Calculated properties

According to PBE, PdAuAgIn in No. 216 (remark: doubtful: it includes the strain energy of another functional's geometry) has a ΔEf of -0.17 eV per atom.
At the PBEsol level, AuMnSi in No. 216 (remark: doubtful: it includes the strain energy of another functional's geometry) shows a ΔEf of 0.08 eV per atom.
At the LDA level, CdSCl in No. 11 (remark: doubtful: it includes the strain energy of another functional's geometry) shows a ΔEf of -0.79 eV per atom.
According to r2SCAN, a two-dimensional (2D) nanosheet of FeSe (remark: doubtful) has a ΔEf of 0.00 eV per atom.
According to AM05, SrNbO3 in Cmcm (remark: doubtful: it includes the strain energy of another functional's geometry) has a ΔEf of -2.70 eV per atom.
At the PET-OMAD-S (machine-learned potential) level, TaMoS3Se in No. 156 (remark: doubtful: it includes the strain energy of another functional's geometry) shows a ΔEf of -0.98 eV per atom.
According to PET-OMAD-S (machine-learned potential), Cs2RbGe3I9 in No. 164 has a ΔEf of -0.96 eV per atom.
According to PBEsol+D3(BJ), B4N3P in No. 44 (remark: doubtful: it includes the strain energy of another functional's geometry) has a ΔEf of -0.53 eV per atom.
According to PBE, Ga2NP in No. 156 has a ΔEf of -0.18 eV per atom.
According to rev-vdW-DF2, SnGeTe2 in No. 99 has a ΔEf of 0.03 eV per atom.
At the PBE level, Sn3Ge5 in No. 215 (remark: doubtful: it includes the strain energy of another functional's geometry) shows a ΔEf of 0.05 eV per atom.
According to PBE+U, V2Ni3P2O14 in No. 2 has a ΔEf of -2.01 eV per atom.
At the PBE+U level, Rb2MnGe2O6 in No. 20 shows a ΔEf of -2.15 eV per atom.
At the MACE-MPA-0 (machine-learned potential) level, InScSeTe2 in No. 160 (remark: doubtful: it includes the strain energy of another functional's geometry) shows a ΔEf of -0.81 eV per atom.
At the PBE level, CoNi3Si4 in No. 6 (remark: doubtful: it includes the strain energy of another functional's geometry) shows a ΔEf of -0.51 eV per atom.
At the PET-OMAD-S+D3(BJ) (machine-learned potential) level, InGa2Sb3 in No. 156 shows a ΔEf of -0.02 eV per atom.
At the PBEsol level, Al3N2P in No. 156 shows a ΔEf of -0.92 eV per atom.
According to PBEsol, Ba2TiPbO6 in Amm2 (remark: doubtful: it includes the strain energy of another functional's geometry) has a ΔEf of -2.51 eV per atom.
According to rev-vdW-DF2, TiReS2Te2 in No. 156 has a ΔEf of -0.53 eV per atom.
According to PBE, CoNi2B3 in No. 63 has a ΔEf of -0.29 eV per atom.
At the PET-MAD-S 1.6 (machine-learned potential) level, In2GaPSb2 in C2/m shows a ΔEf of 0.00 eV per atom.
At the PET-MAD-S 1.6 (machine-learned potential) level, WAl5 in P6322 shows a ΔEf of -0.18 eV per atom.
At the r2SCAN level, Ga3As2Sb in No. 156 shows a ΔEf of -0.35 eV per atom.
According to PBE, RuNi3Ge2Si2 in No. 6 has a ΔEf of -0.38 eV per atom.
At the PET-OMat-S (machine-learned potential) level, Ga2PI in No. 156 (remark: doubtful: it includes the strain energy of another functional's geometry) shows a ΔEf of -0.17 eV per atom.
According to LDA, Ni2Sb2S3Se3 in No. 146 (remark: doubtful: it includes the strain energy of another functional's geometry) has a ΔEf of -0.24 eV per atom.
According to SCAN, Ti3Co3GeSi2 in No. 189 (remark: doubtful: it includes the strain energy of another functional's geometry) has a ΔEf of -0.72 eV per atom.
At the MACE-MPA-0+D3(BJ) (machine-learned potential) level, Sn2S3Se in No. 156 shows a ΔEf of -0.51 eV per atom.
At the PBEsol level, VSiO4 in I41md shows a ΔEf of -2.59 eV per atom.
At the SevenNet-l3i5 (machine-learned potential) level, kieserite (MgH2SO5) shows a ΔEf of -1.67 eV per atom. In the lab, it shows a formation enthalpy of -1613 kJ/mol (298.15 K, solution calorimetry).
At the PBE level, Hf2Fe3Ge in No. 194 shows a ΔEf of -0.48 eV per atom.
At the BLYP level, IrCo2Al in No. 123 (remark: doubtful: it includes the strain energy of another functional's geometry) shows a ΔEf of -0.19 eV per atom.